Computed values

When Ca₃Sb₂ in P-3m1 is calculated with r2SCAN+rVV10 shifted to the HSE06 gap, the long-wavelength index of refraction is 2.86, the electronic dielectric constant is 8.20, the index of refraction at 589 nm is 3.66, the optical anisotropy Δn in the long-wavelength limit is 0.060, the birefringence at 589 nm is 0.100 and the direct absorption onset at α = 1 μm⁻¹ is 1.99 eV.
When RbGdW2O8 in C2/c is calculated with r2SCAN shifted to the HSE06 gap, the long-wavelength index of refraction is 2.07, the electronic dielectric constant is 4.28, the index of refraction at 589 nm is 2.12, the optical anisotropy Δn in the long-wavelength limit is 0.049, the birefringence at 589 nm is 0.053 and the Abbe value is 31.
When Mg₂MoO₇Se in P2₁ is calculated with r2SCAN shifted to the HSE06 gap, the long-wavelength index of refraction is 1.85, the electronic dielectric constant is 3.41, the index of refraction at 589 nm is 1.88, the optical anisotropy Δn in the long-wavelength limit is 0.031, the birefringence at 589 nm is 0.032 and the Abbe value is 33.
We ran r2SCAN+rVV10 shifted to the HSE06 gap on KRb₂Se₄Ta in I-42m and found that its long-wavelength index of refraction is 2.11, its electronic dielectric constant is 4.47, its index of refraction at 589 nm is 2.26, its optical anisotropy Δn in the long-wavelength limit is 0.001, its birefringence at 589 nm is 0.003 and its Abbe value is 8.4.
When vacancy-ordered double perovskite Cs2SnBr6 in Fm-3m is calculated with r2SCAN+rVV10 shifted to the HSE06 gap, the long-wavelength index of refraction is 1.89, the electronic dielectric constant is 3.58, the index of refraction at 589 nm is 1.96, the direct absorption onset at α = 1 μm⁻¹ is 2.77 eV, the calculated optical absorption onset relative to E_g is 0.41 eV and the direct absorption onset at α = 10 μm⁻¹ is 3.68 eV.
When Cs₂O₄Os in Cmcm is calculated with r2SCAN+rVV10 shifted to the HSE06 gap, the long-wavelength index of refraction is 1.80, the electronic dielectric constant is 3.22, the index of refraction at 589 nm is 1.86, the optical anisotropy Δn in the long-wavelength limit is 0.035, the birefringence at 589 nm is 0.039 and the direct absorption onset at α = 1 μm⁻¹ is 2.66 eV.
When KAgUS3 in Cmcm is calculated with r2SCAN+rVV10 shifted to the HSE06 gap, the long-wavelength index of refraction is 2.32, the electronic dielectric constant is 5.39, the index of refraction at 589 nm is 2.51, the optical anisotropy Δn in the long-wavelength limit is 0.294, the birefringence at 589 nm is 0.465 and the direct absorption onset at α = 1 μm⁻¹ is 2.45 eV.
We ran r2SCAN+rVV10 shifted to the HSE06 gap on C7H6NNaO3S2 in P212121 and found that its long-wavelength index of refraction is 1.84, its electronic dielectric constant is 3.37, its index of refraction at 589 nm is 1.90, its optical anisotropy Δn in the long-wavelength limit is 0.219, its birefringence at 589 nm is 0.271 and its Abbe value is 15.
We ran r2SCAN shifted to the HSE06 gap on AmLi₃O₄ in I4/mmm and found that its long-wavelength index of refraction is 2.09, its electronic dielectric constant is 4.35, its index of refraction at 589 nm is 2.15, its optical anisotropy Δn in the long-wavelength limit is 0.181, its birefringence at 589 nm is 0.186 and its Abbe value is 20.
Experiment gives HLi (Fm-3m) a refractive index of 1.9847 (at 589.2 nm, 298 K, prism refraction) and an electronic permittivity of 3.6 (low temperature). When NaCl-type HLi is calculated with r2SCAN shifted to the HSE06 gap, the long-wavelength index of refraction is 1.92, the electronic dielectric constant is 3.67, the index of refraction at 589 nm is 2.00, the Abbe value is 15, the direct absorption onset at α = 1 μm⁻¹ is 3.97 eV and the calculated optical absorption onset relative to E_g is 0.00 eV.
When Dy₂N₄SmY in P2/m is calculated with r2SCAN shifted to the HSE06 gap, the long-wavelength index of refraction is 3.16, the electronic dielectric constant is 9.98, the index of refraction at 589 nm is 2.88, the optical anisotropy Δn in the long-wavelength limit is 0.012, the birefringence at 589 nm is 0.009 and the direct absorption onset at α = 1 μm⁻¹ is 1.05 eV.
We ran r2SCAN+U shifted to the HSE06 gap on Co2PaO4 in Imma and found that its long-wavelength index of refraction is 2.65, its electronic dielectric constant is 7.05, its index of refraction at 589 nm is 2.43, its optical anisotropy Δn in the long-wavelength limit is 0.131, its birefringence at 589 nm is 0.568 and its direct absorption onset at α = 1 μm⁻¹ is 1.57 eV.
We ran r2SCAN shifted to the HSE06 gap with spin–orbit coupling on Cl₈Hg₂K₂Pt in C2/m and found that its long-wavelength index of refraction is 1.89, its electronic dielectric constant is 3.57, its index of refraction at 589 nm is 1.94, its optical anisotropy Δn in the long-wavelength limit is 0.186, its birefringence at 589 nm is 0.200 and its Abbe value is 22.
We ran r2SCAN+rVV10 shifted to the HSE06 gap on Cs3Na3PbBr8 in R-3m and found that its long-wavelength index of refraction is 1.76, its electronic dielectric constant is 3.09, its index of refraction at 589 nm is 1.80, its optical anisotropy Δn in the long-wavelength limit is 0.001, its birefringence at 589 nm is 0.000 and its Abbe value is 25.
We ran r2SCAN+U shifted to the HSE06 gap on F₆FeK₂ in C2/m and found that its long-wavelength index of refraction is 1.63, its electronic dielectric constant is 2.64, its index of refraction at 589 nm is 1.75, its optical anisotropy Δn in the long-wavelength limit is 0.124, its birefringence at 589 nm is 0.278 and its direct absorption onset at α = 1 μm⁻¹ is 2.26 eV.
We ran r2SCAN+rVV10 shifted to the HSE06 gap on C₃H₅N₉O₃ in P2₁ and found that its long-wavelength index of refraction is 1.73, its electronic dielectric constant is 2.98, its index of refraction at 589 nm is 1.76, its optical anisotropy Δn in the long-wavelength limit is 0.147, its birefringence at 589 nm is 0.156 and its Abbe value is 33.
When KNa2LiFe2Ti2Si8O24 in Cc is calculated with r2SCAN+U shifted to the HSE06 gap, the long-wavelength index of refraction is 1.74, the electronic dielectric constant is 3.01, the index of refraction at 589 nm is 1.77, the optical anisotropy Δn in the long-wavelength limit is 0.057, the birefringence at 589 nm is 0.076 and the direct absorption onset at α = 1 μm⁻¹ is 2.69 eV.
When SrU2S5 in P21/c is calculated with r2SCAN shifted to the HSE06 gap, the long-wavelength index of refraction is 2.84, the electronic dielectric constant is 8.05, the index of refraction at 589 nm is 2.83, the optical anisotropy Δn in the long-wavelength limit is 0.225, the birefringence at 589 nm is 0.713 and the direct absorption onset at α = 1 μm⁻¹ is 1.67 eV.
We ran r2SCAN shifted to the HSE06 gap on AlBaN₅O₃Si₄ in Cmc2₁ and found that its long-wavelength index of refraction is 1.83, its electronic dielectric constant is 3.35, its index of refraction at 589 nm is 1.86, its optical anisotropy Δn in the long-wavelength limit is 0.054, its birefringence at 589 nm is 0.060 and its Abbe value is 46.
When sulvanite Cu3NbSe4 in P-43m is calculated with r2SCAN shifted to the HSE06 gap, the long-wavelength index of refraction is 2.69, the electronic dielectric constant is 7.25, the index of refraction at 589 nm is 2.98, the direct absorption onset at α = 1 μm⁻¹ is 2.79 eV, the calculated optical absorption onset relative to E_g is 0.59 eV and the direct absorption onset at α = 10 μm⁻¹ is 2.97 eV.
When PbC₁₂N₄H₁₀Br₂ in P-1 is calculated with r2SCAN+rVV10 shifted to the HSE06 gap, the long-wavelength index of refraction is 1.93, the electronic dielectric constant is 3.72, the index of refraction at 589 nm is 2.04, the optical anisotropy Δn in the long-wavelength limit is 0.480, the birefringence at 589 nm is 0.622 and the direct absorption onset at α = 1 μm⁻¹ is 2.66 eV.
We ran r2SCAN+U shifted to the HSE06 gap on O₆Ra₂ScW in R-3m and found that its long-wavelength index of refraction is 2.43, its electronic dielectric constant is 5.89, its index of refraction at 589 nm is 2.08, its optical anisotropy Δn in the long-wavelength limit is 0.112, its birefringence at 589 nm is 0.171 and its direct absorption onset at α = 1 μm⁻¹ is 1.19 eV.
When Li4RhO4 in P-1 is calculated with r2SCAN shifted to the HSE06 gap, the long-wavelength index of refraction is 2.26, the electronic dielectric constant is 5.10, the index of refraction at 589 nm is 2.28, the optical anisotropy Δn in the long-wavelength limit is 0.764, the birefringence at 589 nm is 0.761 and the direct absorption onset at α = 1 μm⁻¹ is 1.79 eV.
When C₄H₁₀Cl₄NbS₂ in P2₁ is calculated with r2SCAN+rVV10 shifted to the HSE06 gap, the long-wavelength index of refraction is 1.85, the electronic dielectric constant is 3.41, the index of refraction at 589 nm is 1.81, the optical anisotropy Δn in the long-wavelength limit is 0.064, the birefringence at 589 nm is 0.117 and the direct absorption onset at α = 1 μm⁻¹ is 1.85 eV.
Experimentally, O2Si (amorphous) has an electronic permittivity of 2.13 (293 K, square of refractive index). Experimentally, O2Si (quartz (amethyst), P3121) has a size of the birefringence of 0.009 (single crystal). Experimentally, O2Si (quartz, P3121) has a refractive index of 1.5442 (at 589 nm, 293 K). We ran r2SCAN shifted to the HSE06 gap on O₂Si in Ibam and found that its long-wavelength index of refraction is 1.51, its electronic dielectric constant is 2.29, its index of refraction at 589 nm is 1.52, its optical anisotropy Δn in the long-wavelength limit is 0.002, its birefringence at 589 nm is 0.002 and its Abbe value is 92.
We ran r2SCAN shifted to the HSE06 gap on Ca₂N₂O₁₁Ti₆ in Cm and found that its long-wavelength index of refraction is 2.23, its electronic dielectric constant is 4.97, its index of refraction at 589 nm is 2.32, its optical anisotropy Δn in the long-wavelength limit is 0.172, its birefringence at 589 nm is 0.201 and its Abbe value is 19.
When C₂₀H₃₂Cl₂CuN₄O₁₂ in P-1 is calculated with r2SCAN+rVV10 shifted to the HSE06 gap, the long-wavelength index of refraction is 1.84, the electronic dielectric constant is 3.38, the index of refraction at 589 nm is 1.95, the optical anisotropy Δn in the long-wavelength limit is 0.655, the birefringence at 589 nm is 0.872 and the direct absorption onset at α = 1 μm⁻¹ is 3.04 eV.
When C₁₀H₁₅Br₂N₃Zn in P-1 is calculated with r2SCAN+rVV10 shifted to the HSE06 gap, the long-wavelength index of refraction is 1.74, the electronic dielectric constant is 3.04, the index of refraction at 589 nm is 1.79, the optical anisotropy Δn in the long-wavelength limit is 0.201, the birefringence at 589 nm is 0.232 and the Abbe value is 22.
When Ag₂BaSeSnTe₃ in P1 is calculated with r2SCAN+rVV10 shifted to the HSE06 gap, the long-wavelength index of refraction is 2.96, the electronic dielectric constant is 8.76, the index of refraction at 589 nm is 3.44, the optical anisotropy Δn in the long-wavelength limit is 0.294, the birefringence at 589 nm is 0.682 and the direct absorption onset at α = 1 μm⁻¹ is 1.42 eV.
When O₁₁P₂Te₃ in P2₁/c is calculated with r2SCAN shifted to the HSE06 gap, the long-wavelength index of refraction is 1.92, the electronic dielectric constant is 3.70, the index of refraction at 589 nm is 1.97, the optical anisotropy Δn in the long-wavelength limit is 0.101, the birefringence at 589 nm is 0.115 and the Abbe value is 30.
When C9H12Cl2CuN4 in P-1 is calculated with r2SCAN+rVV10 shifted to the HSE06 gap, the long-wavelength index of refraction is 1.75, the electronic dielectric constant is 3.06, the index of refraction at 589 nm is 1.79, the optical anisotropy Δn in the long-wavelength limit is 0.316, the birefringence at 589 nm is 0.349 and the Abbe value is 25.
We ran r2SCAN+rVV10 shifted to the HSE06 gap on Br₅Cs₂IPa in I4mm and found that its long-wavelength index of refraction is 1.77, its electronic dielectric constant is 3.14, its index of refraction at 589 nm is 1.80, its optical anisotropy Δn in the long-wavelength limit is 0.017, its birefringence at 589 nm is 0.021 and its Abbe value is 37.